LiNbO2S (space group Cc) by DFT (PBEsol) (remark: doubtful) → hole mass (harmonic mean over directions) 0.755 m_e
CaH$_{2}$O$_{2}$, two-dimensional crystal by hybrid DFT (HSE06) → ionization energy 6.09 eV
NaBaIn3P4 (space group P-43m) by DFT (PBE) → bulk modulus 41 GPa
Sc$_{3}$InN$_{4}$ (space group #12) by LAK (remark: doubtful: it includes the strain energy of another functional's geometry) → energy of formation -1.53 eV/atom
Nb$_{7}$V (space group #10) by DFT (PBEsol) → density of states within about 0.2 eV of the Fermi level 1.488 states/eV per atom
V$_{2}$TaMoS$_{8}$ (space group #187) by PBE+D3(BJ) → volume 17.4 Å³/atom
TaNbRu2 (space group P4/mmm) by PET-MAD-S 1.6 (machine-learned potential) (remark: doubtful: it relaxed to a cell whose proportions differ from the given one's by over 8%; without LO-TO splitting) → top optical phonon 218 cm-1
zirconia (space group #225) by AM05 → volume 10.8 Å³/atom; vs lab value: volume 11.34 Å³/atom (diffraction)
HfMoNi (space group #74) by SevenNet-0 (machine-learned potential) → bulk modulus 176 GPa
Mn$_{6}$Cd$_{2}$CN (space group #123) by PET-OMat-S (machine-learned potential) → elastic constant C44 44.80 GPa, Poisson's ratio (Hill average) 0.338, longitudinal speed of sound in a polycrystal 4.211 km/s, transverse speed of sound in a polycrystal 2.085 km/s, elastic Debye temperature 297.6 K
Hf2ZrTiO8 (space group P-42m) by DFT (PBEsol) → lowest optical phonon at the zone centre (negative if imaginary) 101.1 cm⁻¹
L12-ordered Cu$_{3}$Ag, (001)-plane biaxial strain: +2% by EAM (force field) → volume 13.4 Å³/atom